First-principles data

r²SCAN gives cubic RbSnBr3 (space group Pm-3m) (remark: without LO-TO splitting) a highest Γ-point phonon frequency of 44 cm^-1.
r²SCAN gives trigonal MgIn2HfO6 (space group P-3m1) a low-frequency dielectric constant of 18.9.
GGA-PBEsol gives InGaAsSb (space group Pmm2) a lowest zone-center optical phonon frequency (negative if imaginary) of 47.29 cm^-1.
SevenNet-l3i5 (machine-learned potential) gives NaBiOTe (space group P4/nmm) a lowest zone-center optical phonon frequency (negative if imaginary) of -37.15 cm^-1.
DFT-LDA gives trigonal ScGeBi3S7 (space group P3m1) a calculated Eg of 0.85 eV.
PBE+U predicts that trigonal K2Ni4O7 (space group P-31m) has a total magnetic moment per atom of 0.00 μB/atom.
WC gives tetragonal TaAs (space group I4_1md) an average volume per atom of 17.3 Å3/atom.
PET-OMAD-S (machine-learned potential) predicts that tetragonal Pb3SnTe4 (space group P4/mmm) ((001) in-plane biaxial strain of +1.2%) has an energy difference ΔE with respect to the unstrained lattice of 3.373 meV/atom and a mean in-plane stress (negative in compression) of 1.304 GPa.
GGA-PBE predicts that orthorhombic Pb2HfTiO6 (space group Amm2) has a crystallographic density Dx of 8.793 g cm⁻³, an average distance from each atom to its closest neighbor of 2.046 Å, a lattice parameter along the a axis of 4.045 Å and a c of 8.553 Å.
GGA-PBEsol predicts that tetragonal K2HF (space group P4/mmm) has a low-frequency dielectric constant of 7.2.
GW (G0W0@PBE) predicts that rhombohedral Sb2S3 (space group R-3m) has a calculated minimum direct band gap of 0.403 eV. As measured, Sb2S3 (Pnma) has a smallest direct gap of 1.72 eV (single crystal, optical absorption).
GGA-PBE predicts that orthorhombic CoB (space group Cmcm) has a lattice parameter along the a axis of 2.861 Å, a cell length b of 7.191 Å, a c of 3.036 Å, a crystallographic density Dx of 7.419 g cm⁻³, an average distance from each atom to its closest neighbor of 1.959 Å and a shortest B–neighbor distance in the first coordination shell of 1.842 Å. Experiment gives CoB (Pnma) a density of 7.32 g/cm³ (theoretical density).
GGA-PBEsol predicts that cubic CuZr (space group Pm-3m) has a density of electronic states g(E) within roughly 0.2 eV on either side of the Fermi level of 1.360 states/eV per atom, a mean Fermi speed of 2.983 10⁵ m/s and an energy relative to the Cm phase of 31.57 meV/atom.
MEAM (force field) gives orthorhombic Mn3Fe9Co4 (space group Pmmm) an average volume per atom of 11.7 Å3/atom.
r²SCAN gives Zn2SeTe (space group Pm) (-0.75% biaxial strain in the (001) plane) a direction-averaged hole mass mh (harmonic mean) of 0.256 m_e, an energy difference ΔE with respect to the unstrained lattice of 1.260 meV/atom and a mean in-plane stress (negative in compression) of -0.903 GPa.
r²SCAN predicts that orthorhombic Mn2Co2N (space group Cmmm) has a density of electronic states g(E) within roughly 0.2 eV on either side of the Fermi level of 0.659 states/eV per atom, a spin polarization near EF of -30.48 % and a maximum local spin moment of 2.984 μB.
PET-MAD-S 1.6 (machine-learned potential) gives NbP (space group P-6m2) a bulk modulus of 169 GPa. Measurements on NbP (I41md) find a bulk modulus of 207 GPa (synchrotron XRD in a diamond anvil cell).
PET-OMat-S (machine-learned potential) gives 4H-Ag a bulk modulus of 88 GPa. Experiment gives Ag (Fm-3m) a bulk modulus of 105 GPa (adiabatic).
GGA-PBEsol predicts that orthorhombic MgSiSb2 (space group Pna2_1) has an average volume per atom of 30.1 Å3/atom.
r²SCAN+rVV10 predicts that trigonal AgCuSn (space group P3m1) (remark: doubtful) has a mean Fermi speed of 10.04 10⁵ m/s.
GGA-PBEsol gives tetragonal RuFeAl2 (space group P4/mmm) (under 6 GPa pressure) (remark: doubtful) a total magnetic moment per atom of 0.20 μB/atom.
HSE06@PBE predicts that orthorhombic BaAg2ZrTe4 (space group Cmm2) (under 2 GPa pressure) has a calculated Eg of 1.58 eV.
GGA-PBE gives CdNi3O4 (space group Pm-3m) (+1% uniaxial strain along [111]) (remark: doubtful) a spin polarization near EF of -60.52 % and a maximum local spin moment of 1.662 μB.
PBE+D3 gives SnGe3Si2N8 (space group Pm) (+1.5% shear strain between [001] and [010]) (remark: doubtful) a direction-averaged hole mass mh (harmonic mean) of 1.483 m_e.